Calculated properties

Q: What does r²SCAN give for In5GaAsPSb4 in Cm (+0.5% uniaxial strain along [100])?
A: The lattice parameter a is 19.46 angstrom, the lattice constant b is 4.449 angstrom, the c lattice constant is 8.924 angstrom, the crystal density is 5.462 g/cc, the ⟨dNN⟩ is 2.648 angstrom and the shortest Sb–neighbor distance in the first coordination shell is 2.656 angstrom.

Task: estimate the r²SCAN result for anti-CdI2-type tantalum hemicarbide.
Answer: lattice parameter a 3.111 angstrom, c lattice constant 4.941 angstrom, crystal density 14.99 g/cc, ⟨dNN⟩ 2.189 angstrom and average distance from C to its 6 nearest neighbors 2.189 angstrom
In experiments on Ta2C (P-3m1), a = 3.105, c = 4.944 Å (hcp) and the density is 15.1 g/cm³ (298 K).

Task: estimate the r²SCAN result for BeTe in P42/mnm (at 2 GPa).
Answer: lattice parameter a 6.800 angstrom, c lattice constant 3.983 angstrom, crystal density 4.927 g/cc, ⟨dNN⟩ 2.403 angstrom, shortest Te–neighbor distance in the first coordination shell 2.403 angstrom and longest Te–X distance (X = first-shell neighbor) 2.454 angstrom
In the lab, BeTe (F-43m) at ambient pressure shows a density of 5.09 g/cm³.

Q: What does r²SCAN give for tetragonal B2PAs in P-4m2, No. 115?
A: The lattice parameter a is 3.292 angstrom, the c lattice constant is 4.662 angstrom, the crystal density is 4.191 g/cc, the ⟨dNN⟩ is 2.000 angstrom, the shortest B–neighbor distance in the first coordination shell is 1.983 angstrom and the longest B–X distance (X = first-shell neighbor) is 2.052 angstrom.

Task: estimate the r²SCAN result for orthorhombic calcium metagermanate perovskite.
Answer: lattice parameter a 5.286 angstrom, lattice constant b 7.448 angstrom, c lattice constant 5.261 angstrom, crystal density 5.154 g/cc, ⟨dNN⟩ 1.984 angstrom and shortest Ca–neighbor distance in the first coordination shell 2.325 angstrom
In experiments on it, a = 5.27, b = 7.447, c = 5.261 Å (single crystal, 295 K, single-crystal X-ray diffraction, on the paper's own axes) and the density is 5.17 g/cm³ (perovskite).

Task: estimate the GGA-PBEsol result for orthorhombic Nb4VN5 in Amm2, No. 38.
Answer: lattice parameter a 2.816 angstrom, lattice constant b 14.48 angstrom, c lattice constant 5.014 angstrom, crystal density 8.003 g/cc and ⟨dNN⟩ 2.169 angstrom

Task: estimate the r2SCAN+rVV10 result for trigonal PbClI in P3m1, No. 156.
Answer: lattice parameter a 4.461 angstrom, c lattice constant 6.292 angstrom, crystal density 5.660 g/cc, ⟨dNN⟩ 3.023 angstrom and average distance from I to its 3 nearest neighbors 3.223 angstrom

Task: estimate the HSE06+D3 result for alpha-carbon monoxide in P2_13, No. 198 (at 0.5 GPa) (remark: doubtful: two programs disagree under rVV10).
Answer: lattice parameter a 5.422 angstrom and volume change -9.489 %
In the lab, CO (CO type, P213) at ambient pressure shows a = 5.63 Å.

Q: What does r²SCAN give for monoclinic Lu2Si2O7 (lutetium pyrosilicate) in C2/m, No. 12 (at 16 GPa)?
A: The lattice parameter a is 6.666 angstrom, the lattice constant b is 8.307 angstrom, the c lattice constant is 4.597 angstrom, the crystal density is 6.870 g/cc, the ⟨dNN⟩ is 1.697 angstrom and the shortest O–neighbor distance in the first coordination shell is 1.589 angstrom.
Experiment gives Lu2Si2O7 (C2/m) a = 6.762, b = 8.835, c = 4.711 Å (293 K, X-ray diffraction, on the paper's own axes). Experiment gives Lu2Si2O7 (thortveitite type, monoclinic, C2/m) at ambient pressure a density of 6.23 g/cm³.

Task: estimate the r²SCAN result for monoclinic Sr2Ag3In in Cm, No. 8 (at 3 GPa).
Answer: lattice parameter a 10.86 angstrom, lattice constant b 4.855 angstrom, c lattice constant 7.621 angstrom, crystal density 6.784 g/cc, ⟨dNN⟩ 2.942 angstrom and shortest Ag–neighbor distance in the first coordination shell 2.791 angstrom

Q: What does r²SCAN give for Ba2LaZrO6 in C2/m?
A: The lattice parameter a is 10.68 angstrom, the lattice constant b is 6.165 angstrom, the c lattice constant is 6.242 angstrom, the crystal density is 5.923 g/cc, the ⟨dNN⟩ is 2.244 angstrom and the β angle of the conventional unit cell is 124.9 deg.

Q: What does r²SCAN give for orthorhombic MgLa2 in Cmcm, No. 63 (+1% biaxial strain in the (001) plane)?
A: The lattice parameter a is 4.011 angstrom, the lattice constant b is 18.09 angstrom, the c lattice constant is 5.693 angstrom, the crystal density is 4.856 g/cc, the ⟨dNN⟩ is 3.453 angstrom and the shortest La–neighbor distance in the first coordination shell is 3.440 angstrom.

Task: estimate the r²SCAN result for monoclinic TaPt5 in P2/m, No. 10.
Answer: lattice parameter a 3.937 angstrom, lattice constant b 4.014 angstrom, c lattice constant 6.223 angstrom, crystal density 20.58 g/cc, ⟨dNN⟩ 2.735 angstrom and average distance from Ta to its 12 nearest neighbors 2.772 angstrom

Q: What does r²SCAN give for Y2Ni2Ga in Immm (+0.75% biaxial strain in the (001) plane)?
A: The lattice parameter a is 4.202 angstrom, the lattice constant b is 5.364 angstrom, the c lattice constant is 8.201 angstrom, the crystal density is 6.556 g/cc, the ⟨dNN⟩ is 2.636 angstrom and the shortest Ni–neighbor distance in the first coordination shell is 2.485 angstrom.

Q: What does r2SCAN+D3(BJ) give for triclinic WSCl4 (tungsten thiotetrachloride) in P-1, No. 2 (at 2 GPa)?
A: The lattice parameter a is 5.840 angstrom, the lattice constant b is 6.638 angstrom, the c lattice constant is 7.919 angstrom, the crystal density is 4.284 g/cc, the ⟨dNN⟩ is 2.226 angstrom and the shortest S–neighbor distance in the first coordination shell is 2.080 angstrom.
In the lab, WSCl4 (P-1) shows a = 6.092 Å (single crystal, single-crystal X-ray diffraction, on the paper's own axes). In the lab, WSCl4 (P-1) at ambient pressure shows a density of 3.76 g/cm³ (single crystal, X-ray density, X-ray diffraction).

Q: What does r²SCAN give for hexagonal AlB2 (aluminum diboride) in P6/mmm, No. 191?
A: The lattice parameter a is 2.994 angstrom, the c lattice constant is 3.259 angstrom, the crystal density is 3.190 g/cc, the ⟨dNN⟩ is 1.944 angstrom and the average distance from Al to its 12 nearest neighbors is 2.376 angstrom.
In the lab, AlB2 (P6/mmm) shows a = 3.005, c = 3.25 Å (hexagonal) and a density of 3.17 g/cm³ (theoretical density).

Task: estimate the r²SCAN result for cubic MnGa4 in Im-3m, No. 229.
Answer: lattice parameter a 5.572 angstrom, crystal density 6.410 g/cc, ⟨dNN⟩ 2.413 angstrom, shortest Mn–neighbor distance in the first coordination shell 2.413 angstrom and longest Mn–X distance (X = first-shell neighbor) 2.413 angstrom
As measured, it has a = 5.596 Å (cubic PtHg4 type, 300 K, powder X-ray diffraction).

Task: estimate the r²SCAN result for tetragonal LaRu2AsP in I4mm, No. 107.
Answer: lattice parameter a 4.093 angstrom, c lattice constant 10.99 angstrom, crystal density 8.062 g/cc and ⟨dNN⟩ 2.526 angstrom

Q: What does r²SCAN give for rhombohedral RbZn2BO3Cl2 in R32, No. 155 (at 6 GPa)?
A: The lattice parameter a is 4.996 angstrom, the c lattice constant is 22.25 angstrom, the crystal density is 3.582 g/cc, the ⟨dNN⟩ is 1.858 angstrom, the shortest O–neighbor distance in the first coordination shell is 1.368 angstrom and the longest O–X distance (X = first-shell neighbor) is 1.368 angstrom.
In experiments on RbZn2BO3Cl2 (R32) at ambient pressure, a = 4.961, c = 27.221 Å (single crystal, 293 K, single-crystal X-ray diffraction).

Task: estimate the GGA-PBEsol result for trigonal GeSiC in P-3m1, No. 164.
Answer: lattice parameter a 3.380 angstrom, c lattice constant 8.815 angstrom, crystal density 4.292 g/cc and ⟨dNN⟩ 1.952 angstrom

Task: estimate the r²SCAN result for orthorhombic FrCuO2 in Cmcm, No. 63.
Answer: lattice parameter a 5.562 angstrom, lattice constant b 12.18 angstrom, c lattice constant 5.422 angstrom, crystal density 5.759 g/cc, ⟨dNN⟩ 2.116 angstrom and average distance from Cu to its 4 nearest neighbors 1.820 angstrom

Task: estimate the HSE result for PbHfO3 in R3m (at 15 GPa).
Answer: lattice parameter a 5.694 angstrom, c lattice constant 6.986 angstrom, crystal density 11.01 g/cc, ⟨dNN⟩ 2.073 angstrom and volume change -8.043 %

Q: What does r²SCAN give for Sn2Si2CGe3 in Amm2 (-3% uniaxial strain along [001])?
A: The lattice parameter a is 3.897 angstrom, the lattice constant b is 7.998 angstrom, the c lattice constant is 10.93 angstrom, the crystal density is 5.105 g/cc, the ⟨dNN⟩ is 2.278 angstrom and the shortest Ge–neighbor distance in the first coordination shell is 2.338 angstrom.

Q: What does r²SCAN give for karelianite (vanadium(III) oxide)?
A: The lattice parameter a is 4.973 angstrom, the c lattice constant is 14.01 angstrom, the crystal density is 4.976 g/cc and the ⟨dNN⟩ is 1.970 angstrom.
Experimentally, it has a = 4.952, c = 14.003 Å (corundum, single crystal, metallic phase) and a density of 5.021 g/cm³ (karelianite, X-ray density from cell volume, diffraction).